ordered LiCd0.5Zn0.5F3 [R3] was studied in SevenNet-l3i5 (machine-learned potential) (remark: without LO-TO splitting), where its ω_max(Γ) equals 432 cm⁻¹. Within PET-OMat-S (machine-learned potential), ordered Cd0.25Hg0.75Te [P-4m2] (shear strain of +4.5% between the [100] and [001] directions) (remark: without LO-TO splitting) is found to have an ω_max(Γ) of 137 cm⁻¹. A sheet of SnSSe (-1.6% biaxial strain in its plane) was studied in GGA-PBE (remark: without LO-TO splitting), where its ω_max(Γ) equals 321 cm⁻¹. Within GGA-PBE, ordered Cd0.5Zn0.5Te [P3m1] (remark: without LO-TO splitting) is found to have an ω_max(Γ) of 164 cm⁻¹. Within SevenNet-0 (machine-learned potential), CoNiGeSi [Pmn21] (remark: without LO-TO splitting) is found to have an ω_max(Γ) of 348 cm⁻¹. Within MACE-MPA-0 (machine-learned potential), Ir2Si [P63/mmc] (under 5 GPa pressure) (remark: without LO-TO splitting) is found to have an ω_max(Γ) of 335 cm⁻¹. When BiNbO4 (Pnna) is measured, the highest zone-centre phonon is 894 cm⁻¹ (powder, Raman scattering at room temperature). Within GGA-PBEsol, BiNbO4 [Cmmm] (remark: without LO-TO splitting) is found to have an ω_max(Γ) of 731 cm⁻¹. ordered Sc0.5Al0.5YN2 [Cmmm] was studied in PET-OMAD-S (machine-learned potential) (remark: without LO-TO splitting), where its ω_max(Γ) equals 676 cm⁻¹. Within GGA-PBEsol, hexagonal Na3Sb [P63/mmc] ((0001) plane strained biaxially by +1.6%, remaining dimensions unchanged) (remark: without LO-TO splitting) is found to have an ω_max(Γ) of 196 cm⁻¹. PbSiGe2 [P3m1] was studied in PET-OMat-S (machine-learned potential) (remark: without LO-TO splitting), where its ω_max(Γ) equals 346 cm⁻¹. Within GGA-PBEsol, ScCu2GaO4 [P-3m1] (-1.6% axial strain in the [0001] direction) (remark: without LO-TO splitting) is found to have an ω_max(Γ) of 771 cm⁻¹. Th2Cu [I4/mcm] was studied in PET-OMat-S (machine-learned potential) (remark: without LO-TO splitting), where its ω_max(Γ) equals 132 cm⁻¹. Within GGA-PBEsol, Ge3Si5 [Cmm2] (+1.6% uniaxial strain along [010], other dimensions held) (remark: without LO-TO splitting) is found to have an ω_max(Γ) of 477 cm⁻¹. Within SevenNet-0 (machine-learned potential), BiAsO4 [I-4] (at 0.5 GPa) (remark: without LO-TO splitting) is found to have an ω_max(Γ) of 774 cm⁻¹. A two-dimensional structure of CuPbO2 was studied in LDA (remark: without LO-TO splitting), where its ω_max(Γ) equals 567 cm⁻¹. In the lab, unstrained TiO2 (rutile, P42/mnm) shows a highest zone-centre phonon of 826 cm⁻¹ (single crystal, B2g mode). TiO2 [P42/mnm] (lattice fixed to that of HfO2) was studied in GGA-PBEsol (remark: without LO-TO splitting), where its ω_max(Γ) equals 612 cm⁻¹.